First-principles data

monoclinic InPd3Au in Cm; DFT-PBEsol; atomic volume 16.2 Å3/atom
monoclinic ordered Hf0.5Ti0.5SSe in Pm; rev-vdW-DF2; atomic volume 22.2 Å3/atom
orthorhombic ordered Hf0.25Zr0.5Ti0.25O2 in Cmmm; DFT-PBE; atomic volume 12.4 Å3/atom
zinc-blende SiGe in F-43m; DFT-r2SCAN; atomic volume 21.3 Å3/atom
orthorhombic ordered K2LiAs0.5P0.5 in Amm2; PET-OMat-S (machine-learned potential); atomic volume 30.1 Å3/atom
orthorhombic SnSi2O6 in C222; DFT-PBE; atomic volume 16.5 Å3/atom
AgBiS2 in R-3m; DFT-PBEsol; atomic volume 21.2 Å3/atom; vs experiment: AgBiS2 (P-3m1): volume = 22.79 Å³/atom (diffraction)
rhombohedral B2Al2AsPSb2 in R3m; DFT-PBEsol; atomic volume 19.9 Å3/atom
TaMoGe2Si2 in Amm2; DFT-PBE; atomic volume 15.1 Å3/atom
2H graphite (C); DFT (LDA); atomic volume 8.6 Å3/atom; vs experiment: volume = 8.82 Å³/atom (diffraction)
orthorhombic ordered ThSi0.5Ge0.5 in Pmc21; DFT-PBEsol; atomic volume 24.2 Å3/atom
tetragonal AlCoAg in I4mm; DFT-r2SCAN; atomic volume 13.6 Å3/atom
trigonal Sc3GaB5Al3N12 in P31m; DFT-r2SCAN; atomic volume 9.5 Å3/atom
LaYO3 in P-3m1; DFT (LDA); atomic volume 14.2 Å3/atom
orthorhombic VHfN2 in Pmmn; PET-OMat-S (machine-learned potential); atomic volume 10.2 Å3/atom
rhombohedral Sn2ZrCu2Ca in R3m; DFT-PBE; atomic volume 21.8 Å3/atom